DFT-PBEsol gives a neutral oxygen vacancy defect (VO) (site 3 of 4) in Mg3ZnO4 [Pm] (supercell size: 32 atoms, reference: pure elements) a formation energy of 6.21 eV. DFT-PBE gives a neutral mercury vacancy defect (VHg) (site 3 of 6) in Hg6Se5Te [P3m1] (supercell size: 36 atoms, reference: pure elements) a formation energy of 1.82 eV. DFT-PBEsol gives NaCl-type tin monoarsenide a V/N of 23.3 Å³/atom. PET-OMat-S (machine-learned potential) gives Mg3ZnCd2Te6 [Cm] a polycrystalline shear wave velocity of 1.712 km/s and a θD from elastic constants of 176.0 K. DFT-r2SCAN gives 2H-WSSe [P6_3mc] a theoretical smallest valence-to-conduction band gap at the same k-point of 1.770 eV. As measured, WSSe (alloy, P63/mmc) has an optical gap of 1.77 eV (1 layer, micro-photoluminescence peak). PBEsol+D3 predicts that a sheet of BiSbTe3 [C2/m] (1 layer) has an electron affinity (EA) of 4.10 eV. PBE+D3 gives the (11-20) surface of akimotoite (magnesium metasilicate) (7.1 Å slab) a theoretical smallest valence-to-conduction band gap at the same k-point of 3.563 eV. Experimentally, bulk MgSiO3 (enstatite, Pbca) has a band gap of 8.8 eV (300 K, normal-incidence specular reflectance). PBE+D3(BJ) predicts that a selenium-for-tellurium substitution (SeTe) in hafnium silicon telluride [P4/nmm] (1 out of 8) has a substitution energy of -0.82 eV. DFT-r2SCAN gives a fluorine-for-oxygen substitution (FO) (site 1 of 2) in Rb3NbO8 [I-42m] (1 out of 16) a net μ_spin per cell of 1 μB and a largest single-site spin moment (m_max) of 0.308 μB. DFT-r2SCAN gives the (111) surface of fluorite-type barium dichloride (8.5 Å slab) an electron affinity (EA) of 1.29 eV. WC predicts that In3GaScAlN6 [Cm] (remark: doubtful: it includes the strain energy of another functional's geometry) has a formation energy from the elements of -0.55 eV/atom. DFT-PBE predicts that the (110) surface of rock-salt HfN [Fm-3m] (14.5 Å film) has a work function of 3.70 eV. As measured, HfN (Fm-3m) has a work function of 3.7 eV. PBE+D3(BJ) gives W2S3Se [Pmc2_1] a lattice parameter along the a axis of 3.184 Å, a lattice parameter b of 5.509 Å, a cell parameter along the c axis of 12.33 Å, a mass per unit volume of 8.338 g/cm^3, an average nearest-neighbor distance ⟨dNN⟩ of 2.427 Å and an average interlayer distance d of 6.164 Å. SevenNet-l3i5+D3(BJ) (machine-learned potential) predicts that InGa5Al2Se8 [P3m1] has a VRH shear modulus G of 13.52 GPa, a Hill-averaged Young's modulus of 35.45 GPa, an elastic stiffness constant C11 of 77.34 GPa, an elastic stiffness constant C12 of 33.69 GPa, an elastic stiffness constant C13 of 11.91 GPa and an elastic stiffness constant C33 of 38.22 GPa. DFT-PBEsol predicts that the (110) surface of L10 NiFe (10.7 Å slab) (remark: doubtful: it includes the strain energy of another functional's geometry) has an E_surf of 3.02 J m⁻². PBE+D3(BJ) gives Se substituting for N (site 1 of 4) in In2AlN2As [Pm] (25% Se) a D(E) averaged from about 0.4 eV below to about 0.4 eV above EF of 0.192 states/eV per atom.